* GeSe2O6 in P21/c, biaxial ε_∥ = -0.5%, (100) plane: PBEsol static dielectric constant 8.5
* AuKSe2 in P4/mbm, biaxial ε_∥ = -3%, (100) plane: r2SCAN static dielectric constant 9.5
* Ca4Po3Te in Pm-3m, biaxial ε_∥ = +2.4%, (001) plane: r2SCAN static dielectric constant 13.9
* AuKC2 in P42/mmc: PBEsol static dielectric constant 9.6
* lead sesquioxide in P21/c, uniaxially strained by +2% along [100]: r2SCAN static dielectric constant 27.3; vs measured: unstrained Pb2O3 (P21/c): static permittivity 15 (powder, 300 K, dielectric measurement)
* La3NOS2 in C2/m, +2.25% shear strain between [100] and [010]: r2SCAN static dielectric constant 17.8
* CdZnPbBeS4 in I-4: PBEsol static dielectric constant 13.0
* ScY3S8 in P1: r2SCAN static dielectric constant 12.1
* CoCs2S2F in P-3m1, +2.25% [0001] uniaxial strain, lateral dimensions fixed: r2SCAN static dielectric constant 11.2
* CdCaAsH in P63mc, uniaxially strained by +1.5% along [11-20]: r²SCAN+D3(BJ) static dielectric constant 15.4
* ZnAl2SeS3 in Cm: r2SCAN static dielectric constant 7.9
* post-perovskite magnesium metasilicate, uniaxially strained by -1% along [010]: r²SCAN+D4 static dielectric constant 13.3; vs measured: unstrained MgSiO3 (phase not stated): static permittivity 6 (ceramic, at 1 MHz)
* ScLiTe2 in P-3m1: r²SCAN+D3(BJ)-ATM static dielectric constant 20.1
* elpasolite AlK2NaF6: r2SCAN static dielectric constant 6.1
* Lu2OSeF2 in R-3m, -1% biaxial strain in the (11-20) plane: r2SCAN static dielectric constant 14.4
* Ag2Sr2AsPO8 in Amm2, +2% [010] uniaxial strain, lateral dimensions fixed: r2SCAN static dielectric constant 10.2
* Zn3Mg2Se4Te in Imm2, at 2 GPa: PBEsol static dielectric constant 9.0
* TiCs2Br5I in I4mm, biaxial ε_∥ = -1%, (110) plane: PBEsol (remark: doubtful) static dielectric constant 8.9
* Rb2PdTe2 in Immm: PBEsol (remark: doubtful) static dielectric constant 11.1
* Mg3Te2Cl2 in I213: r2SCAN static dielectric constant 17.1
* Zn2LuSbSO5 in P1: PBEsol (remark: doubtful) static dielectric constant 18.2
* Mg2SnO4 in C2/m: PBEsol static dielectric constant 8.5; vs measured: Mg2SnO4 (alloy, Fd-3m): static permittivity 7.6 (microwave cavity)
* BAl2N3 in Cc, (100) biaxial strain, ε_∥ = +2%, ε_⊥ = 0: r2SCAN static dielectric constant 9.9
* Pb3S2Br2 in C2/m: r2SCAN static dielectric constant 45.7
* Be2PN3 in Cmc21, at 5 GPa: r2SCAN static dielectric constant 8.5
* magnesium orthogermanate in Fd-3m, biaxial ε_∥ = -1%, (001) plane: r2SCAN static dielectric constant 7.9
* Ba4P2ClBr in P2/m: GAM static dielectric constant 17.8
* Li2Na2Cs4TeSe3 in Fmm2: r2SCAN static dielectric constant 11.8
* HgSrO2 in P63/mmc, same cell size and shape as CaHgO2: PBEsol static dielectric constant 6.9
* TlAg2InCl6 in R-3: r2SCAN static dielectric constant 9.0
* AlAgSiS4 in I-4: PBEsol static dielectric constant 8.4
* SnTiHfO6 in P312, at 1.5 GPa: r2SCAN static dielectric constant 30.4